Formula	Space group	System	Functional	Remark	Result	experiment
HfNb5CN5	P3m1	at 4 GPa	LDA	-	calculated E_g 0.00 eV	-
beta-cobalt aluminide	-	-	PBEsol	-	compression modulus 194 GPa	bulk modulus 162 GPa
YInN2	P3m1	-	PBE	-	compression modulus 110 GPa	-
NiO (nickel oxide)	-	sheet, +2% biaxial strain in its plane	LDA	-	D(E) averaged from about 0.2 eV below to about 0.2 eV above E_F 0.954 states/eV per atom; spin polarisation near the Fermi level -49.85 %; maximum local spin moment 0.860 μB	-
rhombohedral RbLiTa2O6	R32	on the lattice of KLiTa2O6	r²SCAN	-	hole conductivity effective mass (directional harmonic mean) 1.854 m_e	-
trigonal TiSiC2	P3m1	-	LAK	doubtful: it includes the strain energy of another functional's geometry	formation energy from the elements -0.23 eV per atom	-
trigonal GaBNP	P3m1	at 5 GPa	PBEsol	-	calculated minimum vertical band gap 0.467 eV	-
tetragonal Y2PdInGe4	P4/mmm	-	PBE	-	atomic volume 20.3 Å³ per atom	-
monoclinic HfZrS4	C2/m	+1% biaxial strain in the (100) plane	PBE+D3(BJ)	doubtful	electron effective mass m* 0.63 m_e	-
Ga3Al2PSb4	Imm2	-	PBEsol	-	calculated E_g 0.26 eV	-
trigonal Al4TeSe2S	P3m1	-	LDA	-	formation energy from the elements -0.62 eV per atom	-
monoclinic Sc2YN3	C2/m	-	PET-OMAD-S (machine-learned potential)	without LO-TO splitting	highest-frequency Γ mode without LO–TO splitting 642 1/cm	-
orthorhombic IrSbTe	Pca21	-	PBEsol	-	density 11.17 g/cm³; mean NN distance 2.646 Å; a 6.402 Å; unit cell dimension b 6.409 Å; cell parameter along the c axis 6.400 Å; ⟨d_NN⟩ (Te site, 4-fold coordination) 2.703 Å	IrSbTe (pyrite type, P213): density 11.2 g/cm³ (298 K, ordered, X-ray density)
w-boron nitride	P63mc	+1% biaxial strain in the (11-20) plane	non-SCC DFTB (tight binding)	-	calculated minimum vertical band gap 8.527 eV	BN (hexagonal (layered), P63/mmc): smallest direct gap 6.42 eV (film, 300 K, photocurrent excitation spectroscopy)
SrFeNO2	P4/mmm	-	PET-OMat-S (machine-learned potential)	-	atomic volume 12.3 Å³ per atom	-
hexagonal gallium phosphide	-	-	PBE	without LO-TO splitting	highest-frequency Γ mode without LO–TO splitting 356 1/cm	GaP (zinc blende, F-43m): highest zone-centre phonon 367 cm⁻¹ (Raman spectroscopy)
tetragonal BaCdF4	P4/mmm	-	PET-MAD-S 1.6 (machine-learned potential)	-	atomic volume 16.1 Å³ per atom	-
cubic NaLaHfZrO6	F-43m	on the lattice of NaLaHfTiO6	PBE	doubtful	hole conductivity effective mass (directional harmonic mean) 1.431 m_e	-
trigonal Sn5SiGe6	P3m1	-2% biaxial strain in the (11-20) plane	PBEsol	doubtful	E(ε) − E(0) 8.351 meV per atom	-
tetragonal Sr2ZrTiO6	I4/m	-	PBEsol	-	density 5.340 g/cm³; mean NN distance 2.099 Å; a 5.619 Å	-
BaSrZr2O6	Amm2	-1.5% biaxial strain in the (100) plane	MACE-MPA-0 (machine-learned potential)	-	E(ε) − E(0) 6.997 meV per atom; mean in-plane stress σ_∥ (positive = tensile) -5.134 GPa	-
GeSc2Te4	-	sheet	HSE06	-	conduction band minimum below the vacuum level 4.16 eV	-
HfSe2	-	sheet, on the lattice of HfS2	RPBE+SOC	doubtful	work function Φ 4.91 eV	-
HfSSe	-	sheet	PBEsol	-	calculated E_g 0.64 eV	-
In3GaTe2Se2	P3m1	-4.5% uniaxial strain along [1-100]	PET-OMAD-S+D3(BJ) (machine-learned potential)	without LO-TO splitting	highest-frequency Γ mode without LO–TO splitting 256 1/cm	-
AuSbS2	P4mm	-1.2% uniaxial strain along [110]	PBE+D3(BJ)	-	frequency of the lowest Γ-point optical mode (negative values denote imaginary frequencies) 58.93 1/cm	-
hexagonal Y2MnCoO6	P-6m2	-	r²SCAN	not the ground state	net spin moment 0.78 Bohr magnetons per atom	-
rhombohedral SrAg4Bi2	R-3m	-	SCAN	doubtful: it includes the strain energy of another functional's geometry	formation energy from the elements -0.24 eV per atom	-
ScIn3O6	R3	+1.5% biaxial strain in the (0001) plane	WC	-	calculated minimum vertical band gap 1.958 eV	-
monoclinic Sn2GeSi5	Cm	+2% uniaxial strain along [100], other dimensions held	PBE	-	calculated E_g 0.00 eV	-
hexagonal InGaS2	P-6m2	on the lattice of InGaSe2	PBE+D3(BJ)	-	frequency of the lowest Γ-point optical mode (negative values denote imaginary frequencies) 18.79 1/cm	-
monoclinic ZnTiO3 (zinc metatitanate)	C2/m	-	PBEsol	-	compression modulus 126 GPa	-